Simulation summary

At the EAM (force field) level, TaPd2Ni in I4/mmm (remark: doubtful: it relaxed to a cell whose proportions differ from the given one's by over 8%) shows a shear modulus (VRH average) of 35.98 GPa, a Young's modulus (Voigt–Reuss–Hill average) of 102.2 GPa, a second-order elastic constant C11 of 258.0 GPa, a second-order elastic constant C12 of 254.0 GPa, a second-order elastic constant C13 of 165.2 GPa and a second-order elastic constant C33 of 252.4 GPa.

According to Stillinger-Weber (force field), Hg2ZnCdS4 in Pm (2 + 2 superlattice) has a shear modulus (VRH average) of 27.57 GPa, a Young's modulus (Voigt–Reuss–Hill average) of 73.07 GPa, a Voigt-Reuss-Hill Poisson ratio ν_VRH of 0.325, a longitudinal acoustic velocity (polycrystalline average) of 4.138 km/s, a v_t (polycrystal) of 2.107 km/s and an elastic Debye temperature θ_D of 244.9 K.

At the GAM level, galena (PbS) in Fm-3m shows a shear modulus (VRH average) of 27.99 GPa, a Young's modulus (Voigt–Reuss–Hill average) of 69.87 GPa, a second-order elastic constant C11 of 100.0 GPa, a second-order elastic constant C12 of 19.36 GPa, a second-order elastic constant C44 of 21.84 GPa and a Voigt-Reuss-Hill Poisson ratio ν_VRH of 0.248. When it is measured, the shear modulus is 33 GPa (cubic, 293 K, polycrystal average from single-crystal data), the Young's modulus is 70.2 GPa (rock salt, ultrasonic sound velocity), the C11 is 127 GPa (galena, single crystal, 298 K), the C12 is 29.8 GPa (300 K), the C44 is 23 GPa (300 K) and the Poisson's ratio is 0.267 (isotropic-solid value).

At the SevenNet-l3i5 (machine-learned potential) level, Ca4AgAuO6 in C2/m (1 + 1 superlattice) shows a shear modulus (VRH average) of 40.45 GPa, a Young's modulus (Voigt–Reuss–Hill average) of 103.9 GPa, a Voigt-Reuss-Hill Poisson ratio ν_VRH of 0.284, a longitudinal acoustic velocity (polycrystalline average) of 4.968 km/s, a v_t (polycrystal) of 2.727 km/s and an elastic Debye temperature θ_D of 373.1 K.

According to PET-MAD-S 1.6 (machine-learned potential), LaLuV2O8 in I-4m2 (1 + 1 superlattice) has a shear modulus (VRH average) of 39.26 GPa, a Young's modulus (Voigt–Reuss–Hill average) of 105.9 GPa, a maximum zone-centre phonon frequency ω_max of the modelled cell of 865.1 1/cm, a Voigt-Reuss-Hill Poisson ratio ν_VRH of 0.349, a longitudinal acoustic velocity (polycrystalline average) of 5.599 km/s and a v_t (polycrystal) of 2.698 km/s.

At the PET-OMat-S (machine-learned potential) level, AgPtCu2 in P2/c (2 + 2 superlattice) shows a shear modulus (VRH average) of 46.92 GPa, a Young's modulus (Voigt–Reuss–Hill average) of 127.0 GPa, a Voigt-Reuss-Hill Poisson ratio ν_VRH of 0.353, a longitudinal acoustic velocity (polycrystalline average) of 4.093 km/s, a v_t (polycrystal) of 1.949 km/s and an elastic Debye temperature θ_D of 268.0 K.

According to PET-OMAD-S (machine-learned potential), Cs2BiSbS4 in P3m1 (3 + 3 superlattice) has a shear modulus (VRH average) of 19.45 GPa, a Young's modulus (Voigt–Reuss–Hill average) of 49.95 GPa, a Voigt-Reuss-Hill Poisson ratio ν_VRH of 0.284, a longitudinal acoustic velocity (polycrystalline average) of 3.518 km/s, a v_t (polycrystal) of 1.933 km/s and an elastic Debye temperature θ_D of 209.1 K.

At the LDA level, Hf2Ti2Fe3Ir in P4mm (2 + 2 superlattice) (remark: doubtful) shows a shear modulus (VRH average) of 70.76 GPa, a Young's modulus (Voigt–Reuss–Hill average) of 191.6 GPa, a maximum zone-centre phonon frequency ω_max of the modelled cell of 346.5 1/cm, a Voigt-Reuss-Hill Poisson ratio ν_VRH of 0.354, a longitudinal acoustic velocity (polycrystalline average) of 5.055 km/s and a v_t (polycrystal) of 2.405 km/s.

At the MACE-MPA-0 (machine-learned potential) level, Sc3Ru2Co in P4/mmm shows a shear modulus (VRH average) of 60.84 GPa, a Young's modulus (Voigt–Reuss–Hill average) of 158.9 GPa, a second-order elastic constant C11 of 258.1 GPa, a second-order elastic constant C12 of 74.90 GPa, a second-order elastic constant C13 of 75.64 GPa and a second-order elastic constant C33 of 257.5 GPa.

At the PET-OMAD-S (machine-learned potential) level, Hf2Nb2C2SeS in P3m1 (2 + 2 superlattice) shows a shear modulus (VRH average) of 105.3 GPa, a Young's modulus (Voigt–Reuss–Hill average) of 263.4 GPa, a Voigt-Reuss-Hill Poisson ratio ν_VRH of 0.251, a longitudinal acoustic velocity (polycrystalline average) of 5.683 km/s, a v_t (polycrystal) of 3.278 km/s and an elastic Debye temperature θ_D of 445.8 K.

At the MACE-MPA-0 (machine-learned potential) level, Ni2Pd2Au in Pmmn (2 + 2 superlattice) shows a shear modulus (VRH average) of 50.01 GPa, a Young's modulus (Voigt–Reuss–Hill average) of 135.5 GPa, a Voigt-Reuss-Hill Poisson ratio ν_VRH of 0.355, a longitudinal acoustic velocity (polycrystalline average) of 4.263 km/s, a v_t (polycrystal) of 2.023 km/s and an elastic Debye temperature θ_D of 279.0 K.

At the SevenNet-l3i5 (machine-learned potential) level, Sr2AlInSn3 in Cm (1 + 1 superlattice) shows a shear modulus (VRH average) of 9.04 GPa, a Young's modulus (Voigt–Reuss–Hill average) of 24.16 GPa, a maximum zone-centre phonon frequency ω_max of the modelled cell of 225.8 1/cm, a Voigt-Reuss-Hill Poisson ratio ν_VRH of 0.337, a longitudinal acoustic velocity (polycrystalline average) of 2.658 km/s and a v_t (polycrystal) of 1.319 km/s.

At the SevenNet-0 (machine-learned potential) level, Ba2Mg4Au2ZnCd in P4mm (1 + 1 superlattice) (remark: doubtful: it relaxed to a cell whose proportions differ from the given one's by over 8%) shows a shear modulus (VRH average) of 10.15 GPa, a Young's modulus (Voigt–Reuss–Hill average) of 27.75 GPa, a Voigt-Reuss-Hill Poisson ratio ν_VRH of 0.366, a longitudinal acoustic velocity (polycrystalline average) of 2.903 km/s, a v_t (polycrystal) of 1.332 km/s and an elastic Debye temperature θ_D of 148.3 K.

At the MACE-MPA-0 (machine-learned potential) level, Cu2SiGeAs2S2 in R3m (1 + 1 superlattice) shows a shear modulus (VRH average) of 27.34 GPa, a Young's modulus (Voigt–Reuss–Hill average) of 71.79 GPa, a second-order elastic constant C11 of 105.7 GPa, a second-order elastic constant C12 of 50.75 GPa, a second-order elastic constant C13 of 33.61 GPa and a second-order elastic constant C33 of 127.8 GPa.

At the GGA-PBEsol level, BaCuSb in P63/mmc shows a shear modulus (VRH average) of 31.50 GPa, a Young's modulus (Voigt–Reuss–Hill average) of 78.20 GPa, a second-order elastic constant C11 of 105.1 GPa, a second-order elastic constant C12 of 32.05 GPa, a second-order elastic constant C13 of 30.77 GPa and a second-order elastic constant C33 of 66.84 GPa.

At the PET-OMat-S (machine-learned potential) level, TiMnV4Mo2 in Pmmn (2 + 2 superlattice) shows a shear modulus (VRH average) of 44.74 GPa, a Young's modulus (Voigt–Reuss–Hill average) of 124.2 GPa, a Voigt-Reuss-Hill Poisson ratio ν_VRH of 0.388, a longitudinal acoustic velocity (polycrystalline average) of 5.745 km/s, a v_t (polycrystal) of 2.461 km/s and an elastic Debye temperature θ_D of 343.5 K.

At the MACE-MPA-0 (machine-learned potential) level, Ti2CrCo in P4/mmm shows a shear modulus (VRH average) of 57.49 GPa, a Young's modulus (Voigt–Reuss–Hill average) of 154.9 GPa, a second-order elastic constant C11 of 271.1 GPa, a second-order elastic constant C12 of 119.8 GPa, a second-order elastic constant C13 of 116.3 GPa and a second-order elastic constant C33 of 270.1 GPa.

At the PET-OMat-S (machine-learned potential) level, HfZrB4 in P6/mmm (2 + 2 superlattice) shows a shear modulus (VRH average) of 231.5 GPa, a Young's modulus (Voigt–Reuss–Hill average) of 521.9 GPa, a second-order elastic constant C11 of 553.6 GPa, a second-order elastic constant C12 of 37.78 GPa, a second-order elastic constant C13 of 124.1 GPa and a second-order elastic constant C33 of 424.0 GPa. In experiments on HfZrB4 (alloy, P6/mmm), the Young's modulus is 528.2 GPa (98% dense, micro-indentation).

According to PET-OMat-S (machine-learned potential), TiCrMo2C2N2 in P-3m1 (2 + 2 superlattice) has a shear modulus (VRH average) of 199.8 GPa, a Young's modulus (Voigt–Reuss–Hill average) of 495.7 GPa, a second-order elastic constant C11 of 535.2 GPa, a second-order elastic constant C12 of 176.5 GPa, a second-order elastic constant C13 of 180.7 GPa and a second-order elastic constant C33 of 751.8 GPa.

At the MACE-MPA-0 (machine-learned potential) level, Hf2SiGeO8 in P2/c (2 + 2 superlattice) shows a shear modulus (VRH average) of 89.93 GPa, a Young's modulus (Voigt–Reuss–Hill average) of 235.8 GPa, a Voigt-Reuss-Hill Poisson ratio ν_VRH of 0.311, a longitudinal acoustic velocity (polycrystalline average) of 6.799 km/s, a v_t (polycrystal) of 3.561 km/s and an elastic Debye temperature θ_D of 526.5 K.

At the PET-OMat-S (machine-learned potential) level, HfRh2As2 in P-3m1 shows a shear modulus (VRH average) of 44.72 GPa, a Young's modulus (Voigt–Reuss–Hill average) of 121.5 GPa, a second-order elastic constant C11 of 200.1 GPa, a second-order elastic constant C12 of 119.2 GPa, a second-order elastic constant C13 of 112.9 GPa and a second-order elastic constant C33 of 197.3 GPa.

According to HSE, Sr2LiCuP2 in Pmm2 (2 + 2 superlattice) has a shear modulus (VRH average) of 39.03 GPa, a Young's modulus (Voigt–Reuss–Hill average) of 94.64 GPa, a Voigt-Reuss-Hill Poisson ratio ν_VRH of 0.212, a longitudinal acoustic velocity (polycrystalline average) of 5.210 km/s, a v_t (polycrystal) of 3.148 km/s and an elastic Debye temperature θ_D of 371.9 K.

According to PET-MAD-S 1.6 (machine-learned potential), VW2Si3C6 in P3m1 has a shear modulus (VRH average) of 106.4 GPa, a Young's modulus (Voigt–Reuss–Hill average) of 275.8 GPa, a second-order elastic constant C11 of 369.2 GPa, a second-order elastic constant C12 of 130.2 GPa, a second-order elastic constant C13 of 140.5 GPa and a second-order elastic constant C33 of 481.2 GPa.

At the PET-OMat-S (machine-learned potential) level, GdYRu2Pd2 in Imm2 (1 + 1 superlattice) shows a shear modulus (VRH average) of 51.94 GPa, a Young's modulus (Voigt–Reuss–Hill average) of 138.3 GPa, a maximum zone-centre phonon frequency ω_max of the modelled cell of 246.5 1/cm, a Voigt-Reuss-Hill Poisson ratio ν_VRH of 0.332, a longitudinal acoustic velocity (polycrystalline average) of 4.569 km/s and a v_t (polycrystal) of 2.292 km/s.

At the r²SCAN level, Pb2SeS in P-3m1 (3 + 3 superlattice) shows a shear modulus (VRH average) of 30.69 GPa, a Young's modulus (Voigt–Reuss–Hill average) of 77.55 GPa, a Voigt-Reuss-Hill Poisson ratio ν_VRH of 0.263, a longitudinal acoustic velocity (polycrystalline average) of 3.504 km/s, a v_t (polycrystal) of 1.987 km/s and an elastic Debye temperature θ_D of 216.5 K.

According to PET-OMat-S (machine-learned potential), MnCoNi2 in P4/mmm has a shear modulus (VRH average) of 83.66 GPa, a Young's modulus (Voigt–Reuss–Hill average) of 213.0 GPa, a second-order elastic constant C11 of 198.2 GPa, a second-order elastic constant C12 of 134.0 GPa, a second-order elastic constant C13 of 123.5 GPa and a second-order elastic constant C33 of 255.5 GPa.

According to EAM (force field), Fe3CoPt2 in P2/m has a shear modulus (VRH average) of 45.57 GPa, a Young's modulus (Voigt–Reuss–Hill average) of 126.1 GPa, a maximum zone-centre phonon frequency ω_max of the modelled cell of 268.8 1/cm, a Voigt-Reuss-Hill Poisson ratio ν_VRH of 0.384, a longitudinal acoustic velocity (polycrystalline average) of 4.163 km/s and a v_t (polycrystal) of 1.808 km/s.

At the EAM (force field) level, AlAg in P-6m2 (3 + 3 superlattice) shows a shear modulus (VRH average) of 26.81 GPa, a Young's modulus (Voigt–Reuss–Hill average) of 73.36 GPa, a Voigt-Reuss-Hill Poisson ratio ν_VRH of 0.368, a longitudinal acoustic velocity (polycrystalline average) of 4.421 km/s, a v_t (polycrystal) of 2.019 km/s and an elastic Debye temperature θ_D of 263.4 K.

According to PET-OMat-S (machine-learned potential), Ba2MoWO8 in I-4 (1 + 1 superlattice) has a shear modulus (VRH average) of 22.80 GPa, a Young's modulus (Voigt–Reuss–Hill average) of 60.02 GPa, a maximum zone-centre phonon frequency ω_max of the modelled cell of 872.4 1/cm, a Voigt-Reuss-Hill Poisson ratio ν_VRH of 0.316, a longitudinal acoustic velocity (polycrystalline average) of 3.972 km/s and a v_t (polycrystal) of 2.059 km/s.

According to PET-OMat-S (machine-learned potential), HfZrTi2Ir2 in Imm2 (1 + 1 superlattice) has a shear modulus (VRH average) of 74.94 GPa, a Young's modulus (Voigt–Reuss–Hill average) of 196.3 GPa, a maximum zone-centre phonon frequency ω_max of the modelled cell of 368.1 1/cm, a Voigt-Reuss-Hill Poisson ratio ν_VRH of 0.310, a longitudinal acoustic velocity (polycrystalline average) of 4.791 km/s and a v_t (polycrystal) of 2.515 km/s.

At the MACE-MPA-0 (machine-learned potential) level, In2Ga2PN2Sb in P-4 (2 + 2 superlattice) shows a shear modulus (VRH average) of 26.43 GPa, a Young's modulus (Voigt–Reuss–Hill average) of 70.58 GPa, a Voigt-Reuss-Hill Poisson ratio ν_VRH of 0.335, an empirical Vickers hardness estimate of 3.991 GPa, a longitudinal acoustic velocity (polycrystalline average) of 4.286 km/s and a v_t (polycrystal) of 2.134 km/s.

At the MACE-MPA-0 (machine-learned potential) level, Fe4MnCoPt4Ni2 in P4mm (1 + 1 superlattice) shows a shear modulus (VRH average) of 90.18 GPa, a Young's modulus (Voigt–Reuss–Hill average) of 235.6 GPa, a second-order elastic constant C11 of 331.7 GPa, a second-order elastic constant C12 of 92.20 GPa, a second-order elastic constant C13 of 172.3 GPa and a second-order elastic constant C33 of 293.1 GPa.